First-principles data

Task: estimate the vdW-DF-cx result for La2FeAlO6 (P4/mmm) (at 5 GPa) (remark: doubtful).
Answer: max. atomic spin moment ms 2.194 Bohr magnetons

Task: estimate the HSE result for barium manganate(V) (R-3m) (ε_[0001] = +1.5%, uniaxial).
Answer: max. atomic spin moment ms 1.789 Bohr magnetons

Q: What does r²SCAN give for Na2ZnCoF7 (sodium zinc cobalt fluoride) (Ima2)?
A: The max. atomic spin moment ms is 3.230 Bohr magnetons.

Measurements on SbInNi2O6 (R3) find an ordered moment of 1.89 μB (for Ni, at 1.7 K, by neutron diffraction, on a powder).
Q: What does GGA-PBE give for SbInNi2O6 (R3) (+1% biaxial strain in the (0001) plane)?
A: The max. atomic spin moment ms is 1.447 Bohr magnetons.